Calculated properties

beta-germanium nitride; SevenNet-l3i5 (machine-learned potential); K_0 166 GPa; vs experimental value: bulk modulus = 218 GPa (β)
Pb2CdTe3 (P-3m1); r2SCAN; K_0 46 GPa
rock-salt germanium monosulfide; r2SCAN; K_0 68 GPa; vs experimental value: GeS (alpha-SnS type, Pnma): bulk modulus = 40.7 GPa
GeSi11 (P3m1), on the lattice of SnSi11; PBEsol; K_0 77 GPa
Y3NTe3 (P-62m); PET-OMat-S (machine-learned potential); K_0 48 GPa
Hf3Nb4C3N4 (Cm); SevenNet-l3i5 (machine-learned potential); K_0 256 GPa
rock-salt indium arsenide; WC; K_0 73 GPa; vs experimental value: bulk modulus = 40.6 GPa (6-coordinate, high-pressure phase)
In6P5As (C222); SevenNet-0 (machine-learned potential); K_0 56 GPa
ZnPtAs2 (R3m); PET-MAD-S 1.6 (machine-learned potential); K_0 79 GPa
hexagonal molybdenum phosphide; optB88-vdW; K_0 209 GPa; vs experimental value: bulk modulus = 213 GPa (WC-type hexagonal, powder, 300 K, high-pressure synchrotron XRD)
Cd2HgZnSe4 (Cm); PBE; K_0 46 GPa
LiI (lithium iodide) (Fm-3m); MACE-MPA-0 (machine-learned potential); K_0 19 GPa; vs experimental value: bulk modulus = 17.3 GPa (ultrasonic)